Compound; Symmetry; Functional; Result; measured
Rb₂NaReO₅; I4mm; r²SCAN; "crystallographic density Dx 4.86 g/cm³; signed distance to the hull of all other phases (positive above) 31 meV atom⁻¹; cohesion energy 4.64 eV/atom"; -
CsAlI4; I-4; HSE06; calculated band gap 4.6 eV; -
MgCoB; P4/nmm; r²SCAN+rVV10; cell volume per atom 11 A^3/atom; -
CaMgSe₂; R3̄m; r²SCAN; cell volume per atom 23 A^3/atom; -
SrLa₂Pt₃Bi₄; I4̄2d; PBE; net magnetic moment μ 0.0 μ_B/atom; -
Ba₂NiTcO₆; Fm3̄m; r²SCAN+U; "crystallographic density Dx 6.75 g/cm³; density of states at the Fermi energy 0.46 per eV per atom"; -
K7CuF9; P4/mmm; r²SCAN; "max. atomic moment 0.70 Bohr magnetons; spontaneous magnetization 0.00 T; ferromagnetic stabilization energy relative to the lowest competing magnetic order -27 meV per magnetic atom"; -
CsNO3; P63/mmc; r²SCAN; cell volume per atom 19 A^3/atom; CsNO3 (P31): volume 18.00 Å³/atom (diffraction)
Li₂BaSiSe₄; P3₁21; HSEsol; cell volume per atom 25 A^3/atom; -
GdRe₄GeSi; Amm2; r²SCAN; cell volume per atom 17 A^3/atom; -
Li5MgSnBi; Pmm2; HSE06; calculated band gap 0.0 eV; -
Y₂SnSe₅; I4/mmm; r²SCAN+rVV10; "crystallographic density Dx 5.93 g/cm³; signed distance to the hull of all other phases (positive above) 130 meV atom⁻¹; cohesion energy 4.61 eV/atom; density of states at the Fermi energy 0.24 per eV per atom"; -
γ-MnO2; C2/m; r²SCAN; "max. atomic moment 2.47 Bohr magnetons; spontaneous magnetization 0.40 T; ferromagnetic stabilization energy relative to the lowest competing magnetic order -50 meV per magnetic atom"; MnO2 (P42/mnm): ordered moment 2.34 μB (for Mn)
Ca₃Mg₃Sb₄; P3m1; r²SCAN; net magnetic moment μ 0.0 μ_B/atom; -
SrGeO₄H₂; I4̄2d; r²SCAN; calculated Eg (direct) 5.07 eV; -
epsilon-FeSi-type NiSi; -; derived from the RPA on formation and cohesion (on PBEsol's orbitals); negative of the RPA specific enthalpy of formation 0.642 kJ/g; -
Mo₂Ru₆H₃; P3̄m1; PBE; "crystallographic density Dx 11.13 g/cm³; signed distance to the hull of all other phases (positive above) -28 meV atom⁻¹; cohesion energy 5.52 eV/atom; density of states at the Fermi energy 0.41 per eV per atom"; -
EuIr₄B₄; P4₂/n; r²SCAN; formation energy per atom -0.6 eV/atom; -
NpBC; Cmcm; r²SCAN; "crystallographic density Dx 11.46 g/cm³; signed distance to the hull of all other phases (positive above) -28 meV atom⁻¹; cohesion energy 6.53 eV/atom; density of states at the Fermi energy 0.26 per eV per atom"; -
Al(CO3)(OH); P21; HSE06; net magnetic moment μ 0.0 μ_B/atom; -
Hf₆NiAs₂; P6̄2m; r²SCAN; net magnetic moment μ 0.0 μ_B/atom; -
YRhPd₄Au₂; P4/mmm; PBE; "crystallographic density Dx 12.37 g/cm³; signed distance to the hull of all other phases (positive above) 97 meV atom⁻¹; cohesion energy 4.22 eV/atom; density of states at the Fermi energy 1.11 per eV per atom"; -
GdCoC2; Amm2; r²SCAN+rVV10; calculated band gap 0.0 eV; -
CoUTiO₆; P312; r²SCAN+U; "crystallographic density Dx 7.02 g/cm³; signed distance to the hull of all other phases (positive above) 36 meV atom⁻¹"; -